Pd3AuSn [Cmcm, orthorhombic] | DFT-r2SCAN | interband contribution to ε2 at 3 eV: 11 | interband contribution to ε2 at 5 eV: 6.1
C10H10CuN2O4 [P-1] | r2SCAN+rVV10 | C 2p orbital occupancy per atom: 2.4 | barycentre of the filled part of the C 2p band referenced to the valence band edge Ev: -5.60 eV | O 2p orbital occupancy per atom: 4.7 | barycentre of the filled part of the O 2p band referenced to the valence band edge Ev: -4.23 eV
Sc2Fe3Sn [P63/mmc] | DFT-r2SCAN | absolute local spin moment on Sc including SOC: 0.24 μB | absolute local spin moment on Fe including SOC: 2.59 μB
Ag4SF2 [P2/m, monoclinic] | DFT-r2SCAN | interband contribution to ε2 at 0.5 eV: 13 | interband contribution to ε2 at 0.75 eV: 8.0 | interband contribution to ε2 at 1 eV: 5.2 | interband contribution to ε2 at 1.25 eV: 3.1 | interband contribution to ε2 at 1.5 eV: 3.9 | interband contribution to ε2 at 2 eV: 3.5
Rb3YSb2O6 [P-3m1] | r2SCAN + SOC | SOC-induced valence-band spin splitting: 0.00 meV | linear spin-splitting coefficient for holes: 0.00 eV Å | conduction-band spin splitting: 0.00 meV | CB spin-splitting coefficient α: 0.00 eV Å
Cu4In3AlSe8 [P1, triclinic] | r2SCAN + SOC | electronic band gap at the r2SCAN+SOC level: 0.29 eV [experiment: CuIn0.75Al0.25Se2 (alloy, I-42d): band gap 1.25 eV (film, long-wavelength edge of solar-cell quantum efficiency)]
BaSr2RhO6 [P21/c] | DFT-r2SCAN | Ba 5p orbital occupancy per atom: 5.8 | barycentre of the filled part of the Ba 5p band referenced to the valence band edge Ev: -10.81 eV | Rh 4d orbital occupancy per atom: 6.4 | barycentre of the filled part of the Rh 4d band referenced to the valence band edge Ev: -4.69 eV | O 2p orbital occupancy per atom: 5.1 | barycentre of the filled part of the O 2p band referenced to the valence band edge Ev: -1.81 eV
C11H7N5 [Cc, monoclinic] | r2SCAN+rVV10 | bulk/shear modulus ratio: 3.02 | longitudinal wave speed cL: 3.61 km/s | vt: 1.73 km/s | vm: 1.95 km/s | T_Debye: 269 K | minimum lattice thermal conductivity: 0.85 W m⁻¹ K⁻¹
Ta3P6TeO24 [R3, rhombohedral] | DFT-r2SCAN | C15: 6.1 GPa
YMnFe [Imma] | DFT-r2SCAN | net magnetic moment μ: 0.0 μB per atom
Hf3TaRh2 [P4/mmm, tetragonal] | DFT-r2SCAN | DOS at the Fermi level (SOC included): 0.58 per eV per atom | E_coh with spin-orbit coupling: 6.63 eV per atom
C7H15NaO7Te [P21, monoclinic] | r2SCAN+rVV10 | H 1s orbital occupancy per atom: 0.5 | barycentre of the filled part of the H 1s band referenced to the valence band edge Ev: -6.03 eV | C 2p orbital occupancy per atom: 2.8 | barycentre of the filled part of the C 2p band referenced to the valence band edge Ev: -4.73 eV | O 2p orbital occupancy per atom: 4.9 | barycentre of the filled part of the O 2p band referenced to the valence band edge Ev: -3.38 eV
ε-iron(III) oxide-hydroxide | r2SCAN+U | mean Fe Bader volume: 7.7 Å3 | mean O Bader volume: 12.2 Å3 | mean H Bader volume: 1.3 Å3
Ac2AgSbO6 [C2/m, monoclinic] | DFT-r2SCAN | effective mass of electrons along the crystallographic b axis: 0.33 m0 | electron mass 20° off the [101] direction: 0.38 m0 | electron mass 14° off the [10−1] direction: 0.41 m0
CuPSe2 [Pnma, orthorhombic] | DFT-r2SCAN | wavelength of the reflectance dip: 500 nm | R_min at the reflectivity dip: 27 %
NaAg4F5 [I4/m, tetragonal] | DFT-r2SCAN | conduction-band effective mass parallel to the ab plane: 0.49 m0 | electron effective mass me* along the c direction: 1.1 m0